crystal; symmetry; case; lab value; theory; result
alpha-Cd3P2; P42/nmc; geometry optimized with r2SCAN; band gap 0.53 eV (300 K); HISS; computed energy gap 1.0 eV
monoclinic CrS; -; -; ordered moment 3.4 μB (for Cr, 77 K); r2SCAN; site-resolved spin magnetic moment of Cr 3.32 μB
SrB4O7; Pmn21; -; optical gap 10.33 eV (orthorhombic Pmn21, optical absorption edge); PBE0; computed energy gap 10.0 eV
blue gold (AuIn2); -; -; Debye temperature 187 K (CaF2 type, calorimetric, extrapolated to 0 K); r²SCANh; Debye temperature (Θ_D) 174 K
rutile MnF2; P42/mnm; -; longitudinal speed of sound 5.738 km/s (rutile, 298 K, isotropic Hill average from single-crystal elastic constants, resonance), transverse speed of sound 2.804 km/s (rutile, 298 K, isotropic Hill average from single-crystal elastic constants, resonance), Debye temperature 397.6 K (rutile, 298 K, from elastic constants, from Hill average sound velocities at room temperature, resonance); r²SCAN+D4; "longitudinal acoustic velocity (v_L) 5.85 km/s; S-wave velocity V_S 2.66 km/s; Debye temperature (Θ_D) 367 K"
tetragonal CsPb2Br5; I4/mcm; -; bulk modulus 11.5 GPa (tetragonal layered, high-pressure diffraction); optB88-vdW, Reuss's bound, as under hydrostatic pressure; K_0 17 GPa
TlTaS3; Pnma; on the r2SCAN structure; band gap 0.78 eV (chain structure of edge-sharing double octahedra, powder, optical measurement); HSE06; computed energy gap 1.1 eV
ErPt3; Pm-3m; -; a = 4.052 Å (diffraction); optB86b-vdW; a-axis lattice constant 4.070 angstrom